When Co3La4O9 (Pnma, orthorhombic) is calculated with HSE, the computed least direct gap is 3.11 eV.
When La3NS3 (Pnma, orthorhombic) is calculated with the study of doping limits (r2SCAN, against HSE06's band edges), the n-type doping limit below the conduction-band bottom is -0.78 eV, the p-type doping limit above the valence-band top is 1.38 eV and the lower doping limit is -0.78 eV.
When C2O12P2Sn4 (P21/c, monoclinic) is calculated with r²SCAN, the shear modulus is 17 GPa and the Young's modulus is 39 GPa.
When Ba8Cr7F40Tl (P1, triclinic) is calculated with r2SCAN+U, the volume is 14.2 Å³/atom.
When chalcopyrite magnesium germanium diphosphide is calculated with derived from a search for surface states (r2SCAN+rVV10) (remark: may differ on a face or cut of like energy), the share of the crystal's semilocal gap that the face keeps is 70 %.
When the IIr2La4 (0001) surface (R-3m, rhombohedral) is calculated with RPBE (remark: on (0001), next to Ir and La), the barrier to splitting adsorbed N2 in RPBE is 1.43 eV, the barrier to splitting gaseous N2 in RPBE is 1.31 eV, the energy of N2's fragments side by side in RPBE is -0.52 eV and the transition-state energy for splitting N2 in RPBE is 1.311 eV.
We ran RPBE on the In3Te2 (01-15) surface (R-3m, rhombohedral) (remark: relaxed again to a volume 13% larger than its try's) and found that its adsorption energy of CO by RPBE is -0.02 eV, its adsorption energy of COOH by RPBE is 0.26 eV and its adsorption energy of CO less that of COOH by RPBE is -0.28 eV.
We ran the study of doping limits (r2SCAN, against HSE06's band edges) on CaCu2SnSe4 (I-4) and found that its n-type doping limit below the conduction-band bottom is 0.92 eV, its p-type doping limit above the valence-band top is 0.83 eV and its lower doping limit is 0.83 eV.
We ran r²SCAN on C4Ta2Ti3 (C2/m, monoclinic) and found that its volume is 11.6 Å³/atom.
When the GaNTi3 (130) surface (Cmcm, orthorhombic) is calculated with RPBE, the adsorption energy of OH by RPBE is -1.83 eV, the adsorption energy of Cl by RPBE is -2.38 eV and the adsorption energy of Cl less that of OH by RPBE is -0.554 eV.
We ran r²SCAN on GaGe5NiY2 (Amm2, orthorhombic) and found that its density is 6.43 g/cm³, its energy above competing phases is 35 meV/atom, its cohesive energy is 4.45 eV/atom and its states at Fermi level is 0.36 per eV per atom.
We ran r2SCAN+rVV10 on Bi5Ca8Te (I-4, tetragonal) and found that its energy of formation is -1.18 eV/atom.
We ran r2SCANh on Zn16Si16As16P15N (C2) and found that its net moment is 0.00 μB/atom.
We ran r2SCAN+rVV10 on As3Ga5Te3 (Cm, monoclinic) and found that its shear modulus is 33 GPa and its Young's modulus is 83 GPa.
We ran r²SCAN on KPd2Se3 (P-3m1, trigonal) and found that its density is 5.24 g/cm³, its energy above competing phases is 5 meV/atom and its cohesive energy is 3.47 eV/atom.
We ran r²SCAN on the Ba2Pd3 (010) surface (Cmcm, orthorhombic) and found that its adsorption energy of H by r2SCAN is -0.52 eV, its adsorption energy of O by r2SCAN is -0.40 eV and its adsorption energy of H less that of O by r2SCAN is -0.13 eV.
We ran HSE on Li2S4SnSr (I-42m, tetragonal) and found that its computed band gap is 3.64 eV. Measurements on it find a band gap of 3.1 eV (powder, optical absorption edge).
When the Cu2NaO2 (001) surface (Pnma, orthorhombic) is calculated with RPBE (remark: on (001), next to Cu and Na), the energy of O2's fragments side by side in RPBE is 1.76 eV.
We ran DD-RSH-CAM on orthorhombic distrontium germanide (atoms: as cut) and found that its computed band gap by DD-RSH-CAM is 0.75 eV.
When Ca4MoO32V8Zr3 (I-42m, tetragonal) (non-spin-polarized) is calculated with r²SCAN, the density is 4.03 g/cm³ and the cohesive energy is 6.24 eV/atom.
We ran r²SCAN on the (001) surface of SmVO4 (I41/a) (remark: on (001), next to O, Sm and V) and found that its energy of H2's fragments side by side in r2SCAN is 0.76 eV.
We ran r²SCAN on C3Hf2Zr2 (P4/mmm, tetragonal) and found that its volume is 14.4 Å³/atom.
We ran r²SCAN on the N2WY (0001) surface (P63/mmc, hexagonal) and found that its surface energy is 1.22 J/m2.
When B4Nb3 (Immm, orthorhombic) is calculated with RPBE, the adsorption energy of O by RPBE is -1.455 eV.